Calculated properties

compound, space group, case, lab value, functional, volume [Å³ per atom]
LuOs2Si2, I4/mmm, -, -, HSE06, 16.3
Hf2TiAl, P4/mmm, -, -, GGA-PBEsol, 18.5
pyrite-type SiN2, -, -, -, r²SCAN, 7.3
Sn2Ge2Se3Te, Pm, uniaxial strain ε = +1.5% along [010], -, rVV10, 28.6
TaF4, I4/mmm, -, -, vdW-DF3-opt1, 12.8
CdSc2ZrO, P4/mmm, -, -, r²SCAN, 17.5
fluorite-type SnO2, Fm-3m, -, SnO2 (P42/mnm): volume = 11.92 Å³/atom (diffraction), GGA-PBEsol, 11.0
NaScAs2O7, C2, -, -, WC, 13.2